Task: estimate the HSE06 result for zircon-type ScVO4 (I41/amd).
Answer: calculated band gap 4.16 eV
When it is measured, the optical gap is 3.49 eV (77 K, lowest band of the luminescence excitation spectrum).

Q: What does HSE06 give for TlSb₄F₁₃ (I4̄, No. 82)?
A: The calculated band gap is 5.98 eV.

Q: What does DD-RSH-CAM with spin-orbit coupling give for CsAgH2 (I4/mcm)?
A: The calculated band gap is 3.46 eV.

Task: estimate the DD-r²SCANH with spin-orbit coupling result for TaCs₃S₄ (Pnma, No. 62).
Answer: calculated band gap 5.08 eV

Task: estimate the HSE06 result for BiCuS2 (R-3m).
Answer: calculated band gap 1.07 eV
In the lab, BiCuS2 (Pnma) shows a band gap of 1.65 eV.

Task: estimate the HSE06 result for CuScW2O8 (C2/c).
Answer: calculated band gap 2.27 eV

Q: What does r2SCAN give for w-BN (P63mc)?
A: The calculated band gap is 5.75 eV.
In the lab, BN (h-BN, P63/mmc) shows a band gap of 5.9 eV (approximate).

Task: estimate the HSE06 result for SnBaAg₂S₄ (I222, No. 23).
Answer: calculated band gap 1.44 eV
Experiment gives it a band gap of 1.88 eV (orthorhombic, single crystal).

Q: What does HSE06 give for LiMg2AgC6 (P-1)?
A: The calculated band gap is 3.89 eV.

Task: estimate the HSE06 result for NaClO₄·H₂O (C2/c, No. 15).
Answer: calculated band gap 7.67 eV

Task: estimate the DD-r²SCANH with spin-orbit coupling result for chalcopyrite GaLiTe₂.
Answer: calculated band gap 2.56 eV
Experiment gives it a band gap of 2.41 eV (chalcopyrite, single crystal, 298 K).

Q: What does r2SCAN give for OsMoH (Pmma, No. 51)?
A: The calculated band gap is 0.00 eV.